First-principles data

Experiment gives unstrained Sn2OF2 (C2/m) a volume of 18.87 Å³/atom (diffraction). Within LDA, Sn₂OF₂ in #12 (-0.75% axial strain in the [001] direction) is found to have a mean atomic volume of 17 Å³/atom.
Within LAK, PdNiGaAl in P4mm (remark: doubtful: it includes the strain energy of another functional's geometry) is found to have a formation enthalpy of -0.5 eV per atom.
PtAu in #221 was studied in PBE, where its mass per unit volume equals 19.41 g/cm³, its nearest-neighbor distance averaged over all atoms equals 2.793 angstrom, its unit-cell edge length a equals 3.225 angstrom and its minimum Au–neighbor distance d_min equals 2.793 angstrom.
Within PBEsol, Au₂CuSn₃ in #193 ((0001) biaxial strain, ε = +1%) is found to have a strain perpendicular to the (0001) plane of -0.584 %.
TaGeSi in #153 ((112̄0)-plane biaxial strain: +2%, cell clamped out of plane) was studied in PBEsol, where its nearest-neighbor distance averaged over all atoms equals 2.653 angstrom, its shortest Ta–neighbor distance in the first coordination shell equals 2.668 angstrom and its distance from Ta to its farthest first-shell neighbor equals 2.913 angstrom.
Within HSE06@PBE, a free-standing 2D crystal of Ga₃TeS₂ (uniaxial strain of +1.5% in the sheet plane, transverse to the shortest primitive vector) is found to have a computed minimum direct energy gap of 2.264 eV.
Within MS2, a sheet of WSSe (-0.75% biaxial strain in its plane) (remark: doubtful) is found to have an IP of 5.9 eV.
Within rev-vdW-DF2, Cu₂PbSnSe₅ in #156 is found to have a mean atomic volume of 22 Å³/atom.
hedenbergite (CaFeSi₂O₆) was studied in PBEsol+U, where its largest atomic spin magnetic moment equals 3.680 μ_B.
SrBaZr₂O₆ in #123 (under +4.5% shear between [001] and [100]) was studied in PBEsol, where its total energy per atom referenced to zero strain equals 7.094 meV atom⁻¹ and its σ_shear equals 3.507 GPa.
When GeTe (Fm-3m) is measured, the volume is 27.16 Å³/atom (diffraction). Within PBEsol, α-germanium(II) telluride in #160 is found to have a mean atomic volume of 26 Å³/atom.
When CaF2 (Fm-3m) is measured, the bulk modulus is 84.5 GPa (fluorite, 298 K, adiabatic, from single-crystal elastic constants, pulse ultrasonic). CaF2 in Fm-3m was studied in PET-OMAD-S (machine-learned potential), where its bulk modulus equals 83 GPa.